Simulation summary

MnCoGe (space group No. 194); PET-OMat-S (machine-learned potential); volume 12 Å³/atom
ordered Sn₀.₂Si₀.₈C (space group No. 160); r2SCAN+D3(BJ); volume 11 Å³/atom
ordered IrGe₀.₂₅Si₀.₇₅ (space group No. 6); revPBE; volume 15 Å³/atom
Fe₂Re (space group No. 194); SevenNet-l3i5 (machine-learned potential); volume 12 Å³/atom
HfZrN2 (space group P4/mmm), -0.8% biaxial strain in the (001) plane; PW91; volume 12 Å³/atom
MgIrP₂ (space group No. 160), at 1 GPa; DFT-PBE; volume 21 Å³/atom
fluorite calcium fluoride, -1.5% axial strain in the [110] direction; PET-OMAD-S (machine-learned potential); volume 13 Å³/atom; vs lab value: unstrained CaF2 (Fm-3m): volume = 13.59 Å³/atom (diffraction)
LaZnSbS (space group No. 129), (100) biaxial strain, ε = -4.5%; r2SCAN+rVV10; volume 24 Å³/atom
ordered HgSe₀.₅Te₀.₅ (space group No. 156); PBE+D3(BJ); volume 32 Å³/atom
ordered InP₀.₅As₀.₅ (space group No. 156); r2SCAN+D4; volume 27 Å³/atom
ordered Al₀.₂₅Ga₀.₇₅BNP (space group No. 187), (0001) biaxial strain, ε = +2%; PBE+D3(BJ); volume 15 Å³/atom
Al4HfZrC5 (space group R3m), -2.4% biaxial strain in the (0001) plane; PET-OMat-S (machine-learned potential); volume 12 Å³/atom
anti-CdI2-type silver(I) oxide, -1% axial strain in the [112̄0] direction; PET-MAD-S 1.6 (machine-learned potential); volume 14 Å³/atom; vs lab value: unstrained Ag2O (Pn-3m): volume = 17.98 Å³/atom (diffraction)
Sr₂LaTaAs₄ (space group No. 12); PET-MAD-S 1.6 (machine-learned potential); volume 26 Å³/atom
VWN₂Se₂ (space group No. 123); PBE+D3(BJ); volume 14 Å³/atom
In3GaN4 (space group P3m1), -1% biaxial strain in the (0001) plane; GFN1-xTB (tight binding); volume 16 Å³/atom